Computed values

In the lab, BaBiO3 (C2/m) at ambient pressure shows a volume of 16.35 Å³/atom (diffraction). Within DFT-PBEsol, monoclinic BaBiO3 (C2/m) (at 12 GPa) is found to have a volume of 15.0 Å³ per atom.
Within DFT-PBEsol, YC (P-6m2) is found to have a volume of 16.2 Å³ per atom.
Ba2WO5 (Pnma) (+0.5% biaxial strain in the (001) plane) was studied in DFT-PBEsol, where its volume equals 15.1 Å³ per atom.
Mg4RuCu3 (P4/mmm) was studied in DFT (LDA), where its volume equals 14.2 Å³ per atom.
Zn6S4SeTe (P3m1) was studied in DFT-PBEsol, where its volume equals 21.1 Å³ per atom.
Zr5Zn2C3 (R-3m) was studied in DFT (r2SCAN), where its volume equals 16.3 Å³ per atom.
Within DFT (r2SCAN), Au2In (Pnma) is found to have a volume of 19.6 Å³ per atom.
When unstrained SnO (P4/nmm) is measured, the volume is 17.48 Å³/atom (diffraction). Within r2SCAN+D3(BJ), α-SnO (P4/nmm) (-1.2% uniaxial strain along [110]) is found to have a volume of 17.1 Å³ per atom.
When unstrained Nb5Si3 (I4/mcm) is measured, the volume is 16.03 Å³/atom (diffraction). Nb5Si3 (I4/mcm) (-1.2% biaxial strain in the (110) plane) was studied in DFT (r2SCAN), where its volume equals 15.8 Å³ per atom.
CaTiPb2O6 (P4mm) was studied in DFT (r2SCAN), where its volume equals 14.1 Å³ per atom.
Within DFT (r2SCAN), Y5LiIn4 (P4/mmm) (+1.6% uniaxial strain along [100]) is found to have a volume of 26.3 Å³ per atom.
Within AM05, Mn3Si2 (R-3m) is found to have a volume of 12.1 Å³ per atom.
ordered Mg0.5Cd0.5Se0.5Te0.5 (R3m) (-2% biaxial strain in the (10-10) plane) was studied in hybrid DFT (HSE06), where its volume equals 30.2 Å³ per atom.
ScCr2AlO6 (R3) (-0.8% uniaxial strain along [0001]) was studied in CHGNet 0.3.0 (machine-learned potential), where its volume equals 10.2 Å³ per atom.
When Cs2AgAuCl6 (I4/mmm) is measured, the volume is 29.98 Å³/atom (diffraction). Within DFT-PBEsol, tetragonal double perovskite Cs2AgAuCl6 is found to have a volume of 28.4 Å³ per atom.
Pt3Cu4 (R3m) (at 3 GPa) was studied in PET-OMAD-S (machine-learned potential), where its volume equals 13.0 Å³ per atom.